{"compound": "LaNi8P2", "space_group": "C2/m", "method": "r²SCAN", "V/N [Å³/atom]": 12.5}
{"compound": "Cu₂Bi₄Te", "space_group": "No. 166", "method": "r²SCAN+rVV10", "V/N [Å³/atom]": 29.8}
{"compound": "orthorhombic InVO₄", "expt.": "volume 13.53 Å³/atom (diffraction)", "method": "r²SCAN", "V/N [Å³/atom]": 13.6}
{"compound": "RbNb₅O₁₃", "space_group": "No. 13", "method": "r²SCAN", "V/N [Å³/atom]": 13.8}
{"compound": "Sc₁₅Pd₄Al₅", "space_group": "No. 160", "method": "r²SCAN", "V/N [Å³/atom]": 20.7}
{"compound": "Ba₇CuAl₁₇Se₃₂", "space_group": "No. 1", "method": "r²SCAN", "V/N [Å³/atom]": 28.6}
{"compound": "AgReN2", "space_group": "P-6m2", "method": "r²SCAN", "V/N [Å³/atom]": 11.7}
{"compound": "ScZrW₂MoC₅", "space_group": "No. 6", "method": "LDA", "V/N [Å³/atom]": 10.7}
{"compound": "Ta₇N₉", "space_group": "No. 150", "method": "r²SCAN", "V/N [Å³/atom]": 11.5}
{"compound": "CsPd₃", "space_group": "No. 148", "method": "r²SCAN", "V/N [Å³/atom]": 28.1}
{"compound": "Se8S", "space_group": "C2", "method": "r²SCAN+rVV10", "V/N [Å³/atom]": 26.7}
{"compound": "BaNiGaO", "space_group": "P4/nmm", "method": "r²SCAN", "V/N [Å³/atom]": 17.8}
{"compound": "Ti₂Nb₂Pt₅", "space_group": "No. 107", "method": "r²SCAN", "V/N [Å³/atom]": 15.7}
{"compound": "Ti₁₀O₉", "space_group": "No. 12", "method": "r²SCAN", "V/N [Å³/atom]": 10.5}
{"compound": "Sn₄B₂O₁₁", "space_group": "No. 3", "method": "r²SCAN", "V/N [Å³/atom]": 11.5}
{"compound": "Cu3VTe4", "space_group": "P-43m", "method": "r²SCANh", "V/N [Å³/atom]": 25.9}
{"compound": "Pr₂Ti₂O₇", "space_group": "No. 227", "method": "HSE", "V/N [Å³/atom]": 12.6}
{"compound": "Li₂₁Pd₁₆H₂₁", "space_group": "No. 139", "method": "r²SCAN", "V/N [Å³/atom]": 9.7}
{"compound": "KV₂Mo₂O₈(AsO₄)", "space_group": "No. 2", "method": "r²SCAN+rVV10", "V/N [Å³/atom]": 14.8}
{"compound": "Gd₂VO₂Se₂", "space_group": "No. 166", "method": "r²SCAN", "V/N [Å³/atom]": 18.3}
{"compound": "Sc₂VRe₃", "space_group": "No. 166", "system": "non-spin-polarized", "method": "r²SCAN", "V/N [Å³/atom]": 16.9}
{"compound": "PaNi2Ga", "space_group": "Fm-3m", "method": "r²SCAN", "V/N [Å³/atom]": 15.8}
{"compound": "LiBaCuTe₂", "space_group": "No. 70", "method": "r²SCAN", "V/N [Å³/atom]": 27.1}
{"compound": "gamma-GaSe", "space_group": "R3m", "expt.": "GaSe (P63/mmc): volume 24.24 Å³/atom (diffraction)", "method": "HSE06+D3", "V/N [Å³/atom]": 23.7}